Computed values

HSE predicts that AgCuF<sub>3</sub> (P4/mbm) has a calculated direct gap E<sub>g</sub>^dir of 3.10 eV.
GW (G₀W₀@HSE06) predicts that AgSbS (Pnma) has a calculated direct gap E<sub>g</sub>^dir of 1.17 eV, a calculated band gap in the presence of spin-orbit coupling of 1.07 eV and a calculated smallest direct gap including spin–orbit coupling (SOC) of 1.13 eV.
HSE predicts that CsTeF<sub>6</sub> (R-3m) has a calculated direct gap E<sub>g</sub>^dir of 1.81 eV and a calculated band gap in the presence of spin-orbit coupling of 1.61 eV.
G₀W₀@r²SCAN, plus r²SCAN's shift by spin-orbit coupling predicts that YVO<sub>4</sub> (I4<sub>1</sub>/amd) (at the r2SCAN geometry) has a calculated direct gap E<sub>g</sub>^dir of 4.97 eV. As measured, YVO4 (I41/amd) has a band gap of 3.5 eV (host of activated phosphor).
HSE predicts that BiGeTeO6 (P-31c) has a calculated direct gap E<sub>g</sub>^dir of 1.14 eV and a calculated band gap in the presence of spin-orbit coupling of 0.87 eV.
GW (G₀W₀@r²SCAN) predicts that AgGeSbO<sub>5</sub> (C2/c) has a calculated direct gap E<sub>g</sub>^dir of 3.18 eV, a calculated band gap in the presence of spin-orbit coupling of 3.05 eV and a calculated smallest direct gap including spin–orbit coupling (SOC) of 3.12 eV.
GW (G₀W₀@r²SCAN) predicts that body-centered cubic Ag<sub>3</sub>PO<sub>4</sub> has a calculated direct gap E<sub>g</sub>^dir of 2.56 eV, a calculated band gap in the presence of spin-orbit coupling of 2.40 eV and a calculated smallest direct gap including spin–orbit coupling (SOC) of 2.53 eV.
GW (G₀W₀@r²SCAN) gives CuAlTeSe (Cc) a calculated direct gap E<sub>g</sub>^dir of 2.33 eV, a calculated band gap in the presence of spin-orbit coupling of 2.27 eV and a calculated smallest direct gap including spin–orbit coupling (SOC) of 2.27 eV.
G₀W₀@HSE06 predicts that CoSb3 (Im-3) (on the r2SCAN structure) has a calculated direct gap E<sub>g</sub>^dir of 0.74 eV. In the lab, it shows a band gap of 0.2 eV (skutterudite, approximate).
GW (G₀W₀@r²SCAN) predicts that wurtzite-stannite copper zinc germanium sulfide has a calculated direct gap E<sub>g</sub>^dir of 1.78 eV, a calculated band gap in the presence of spin-orbit coupling of 1.78 eV and a calculated smallest direct gap including spin–orbit coupling (SOC) of 1.78 eV. In experiments on it, the smallest direct gap is 2.38 eV (300 K, electrolyte electroreflectance) and the band gap is 2.25 eV (wurtz-stannite, direct).
GW (G₀W₀@r²SCAN) gives Cu<sub>2</sub>ZnGeTeS<sub>3</sub> (Cm) a calculated direct gap E<sub>g</sub>^dir of 1.13 eV, a calculated band gap in the presence of spin-orbit coupling of 1.13 eV and a calculated smallest direct gap including spin–orbit coupling (SOC) of 1.13 eV.
GW (G₀W₀@r²SCAN) gives K<sub>2</sub>U<sub>3</sub>O<sub>8</sub>(TeO<sub>3</sub>)<sub>2</sub> (P-1) a calculated direct gap E<sub>g</sub>^dir of 4.18 eV, a quasiparticle renormalization factor Z at the VBM of 0.74, a Z(CBM) of 0.70, a calculated band gap in the presence of spin-orbit coupling of 3.80 eV and a calculated smallest direct gap including spin–orbit coupling (SOC) of 3.83 eV.
G₀W₀@r²SCAN, plus r²SCAN's shift by spin-orbit coupling gives CsAg<sub>5</sub>Te<sub>3</sub> (P4<sub>2</sub>/mnm) (r2SCAN+rVV10 optimized structure) a calculated direct gap E<sub>g</sub>^dir of 0.47 eV.
G₀W₀@r²SCAN predicts that KCu3S2 (C2/m) (on the r2SCAN structure) has a calculated direct gap E<sub>g</sub>^dir of 1.62 eV. As measured, it has a band gap of 1.46 eV (powder, UV-vis absorption).
revTPSS gives skutterudite IrSb<sub>3</sub> a calculated direct gap E<sub>g</sub>^dir of 0.25 eV.
GW (G₀W₀@HSE06) predicts that Co3InSnS2 (R-3m) has a calculated direct gap E<sub>g</sub>^dir of 0.96 eV, a calculated band gap in the presence of spin-orbit coupling of 0.61 eV and a calculated smallest direct gap including spin–orbit coupling (SOC) of 0.84 eV.
GW (G₀W₀@r²SCAN) predicts that CaLaMgTaO<sub>6</sub> (Pc) has a calculated direct gap E<sub>g</sub>^dir of 6.52 eV, a calculated band gap in the presence of spin-orbit coupling of 6.44 eV and a calculated smallest direct gap including spin–orbit coupling (SOC) of 6.47 eV.
GW (G₀W₀@r²SCAN) gives CuInSiS<sub>4</sub> (I-4) a calculated direct gap E<sub>g</sub>^dir of 2.87 eV, a quasiparticle renormalization factor Z at the VBM of 0.71, a Z(CBM) of 0.79, a calculated band gap in the presence of spin-orbit coupling of 2.83 eV and a calculated smallest direct gap including spin–orbit coupling (SOC) of 2.84 eV.
GW (G₀W₀@HSE06) gives CuIn2AsS2 (I-4m2) a calculated direct gap E<sub>g</sub>^dir of 0.77 eV.
GW (G₀W₀@r²SCAN) gives BiCuW<sub>2</sub>O<sub>8</sub> (P-1) a calculated direct gap E<sub>g</sub>^dir of 2.45 eV, a quasiparticle renormalization factor Z at the VBM of 0.64, a Z(CBM) of 0.76, a calculated band gap in the presence of spin-orbit coupling of 1.94 eV and a calculated smallest direct gap including spin–orbit coupling (SOC) of 1.94 eV. Experimentally, it has a smallest direct gap of 1.95 eV (triclinic, powder, UV-vis absorption) and a smallest direct gap of 1.97 eV (triclinic, powder, steady-state photoluminescence).
GW (G₀W₀@r²SCAN) predicts that AgCuIn2S4 (I-4) has a calculated direct gap E<sub>g</sub>^dir of 1.15 eV, a calculated band gap in the presence of spin-orbit coupling of 1.14 eV and a calculated smallest direct gap including spin–orbit coupling (SOC) of 1.14 eV.
GW (G₀W₀@r²SCAN) predicts that Ag<sub>2</sub>HgSnS<sub>4</sub> (Pmn2<sub>1</sub>) has a calculated direct gap E<sub>g</sub>^dir of 1.12 eV, a calculated band gap in the presence of spin-orbit coupling of 1.11 eV and a calculated smallest direct gap including spin–orbit coupling (SOC) of 1.11 eV. In the lab, Ag2HgSnS4 (Pmn21) shows a band gap of 1.32 eV (wurtzite-stannite).
GW (G₀W₀@r²SCAN) predicts that Ba2La(CO3)3F (P21/m) has a calculated direct gap E<sub>g</sub>^dir of 8.16 eV, a calculated band gap in the presence of spin-orbit coupling of 7.91 eV and a calculated smallest direct gap including spin–orbit coupling (SOC) of 8.11 eV.
HSE predicts that Ce<sub>2</sub>O<sub>2</sub>BrCl (P4mm) has a calculated direct gap E<sub>g</sub>^dir of 3.29 eV.